{"compound": "Sc2InAlGa2N6", "space_group": "Pm", "method": "DFT-PBEsol", "bulk modulus [GPa]": 214}
{"compound": "Re₃WS₆Te₂", "space_group": "P3m1, No. 156", "method": "HSE12s", "calculated E_g [eV]": 0.00}
{"compound": "BaLuO6I", "space_group": "P312", "system": "+2% biaxial strain in the (0001) plane", "method": "BLYP", "total energy per atom referenced to zero strain [meV atom⁻¹]": 7.693, "direction-averaged in-plane stress σ_ip (positive for tension) [GPa]": 3.400}
{"compound": "Hf2Al", "space_group": "I4/mcm", "system": "on the lattice of Hf2Si", "method": "DFT (LDA)", "DOS within ~0.2 eV of E_F [states/eV per atom]": 1.003}
{"compound": "InAuSb", "space_group": "P4/nmm, No. 129", "method": "MACE-MPA-0 (machine-learned potential)", "min. optical phonon freq. at Γ (imag. as negative) [cm⁻¹]": 36.42}
{"compound": "Cu₃HgPd₂", "space_group": "P4/mmm, No. 123", "method": "DFT-HSE06", "min. optical phonon freq. at Γ (imag. as negative) [cm⁻¹]": 75.16}
{"compound": "ZnSrBa₂S₄", "space_group": "Cmmm, No. 65", "method": "PET-OMat-S (machine-learned potential)", "min. optical phonon freq. at Γ (imag. as negative) [cm⁻¹]": -133.0}
{"compound": "Zn₅Mg", "space_group": "R32, No. 155", "expt.": "Zn5Mg (phase not stated): resistivity = 23.697 μΩ cm (polycrystal, 313 K, electrical conductivity, deformed sample)", "method": "DFT-r2SCAN", "phonon contribution to the basal-plane electrical resistivity at 300 K [μΩ cm]": 13.55, "phonon-induced electrical resistivity in the c direction at 300 K [μΩ cm]": 7.450, "electron-phonon mass enhancement parameter λ": 0.483, "mean free path of electrons at 300 K [nm]": 11.29}
{"compound": "Ta2TiAl9", "space_group": "Fmmm", "method": "DFT-r2SCAN", "atomic volume [A^3/atom]": 15.6}
{"compound": "ZnCd₅STe₅", "space_group": "P3m1, No. 156", "method": "DFT-PBEsol", "formation energy from the elements [eV/atom]": -0.39}
{"compound": "InAsO4", "space_group": "Cmcm", "method": "DFT-HSE06", "calculated E_g [eV]": 3.52}
{"compound": "NbAlO₄", "space_group": "I4₁md, No. 109", "system": "strained +2.25% in shear between [001] and [100]", "method": "HSE12s", "calculated E_g [eV]": 4.06}
{"compound": "Ga₂CuAgO₄", "space_group": "P-6m2, No. 187", "system": "under 4.5 GPa", "method": "DFT-HSE06", "calculated direct band gap [eV]": 3.241}
{"compound": "Ru2Co", "space_group": "P63/mmc", "system": "on the lattice of Fe2Co", "method": "SevenNet-l3i5 (machine-learned potential)", "min. optical phonon freq. at Γ (imag. as negative) [cm⁻¹]": -67.36}
{"compound": "hexagonal WSi₂", "system": "uniaxially strained by -0.5% along [1-100]", "expt.": "WSi2 (I4/mmm): highest zone-centre phonon = 450 cm⁻¹ (film, Raman scattering)", "method": "DFT-r2SCAN", "remark": "without LO-TO splitting", "highest phonon wavenumber at q = 0 (without LO–TO splitting) [cm⁻¹]": 423}
{"compound": "Mg₃HgTe₄", "space_group": "Amm2, No. 38", "system": "uniaxially strained by -2% along [001]", "method": "DFT-r2SCAN", "remark": "without LO-TO splitting", "highest phonon wavenumber at q = 0 (without LO–TO splitting) [cm⁻¹]": 278}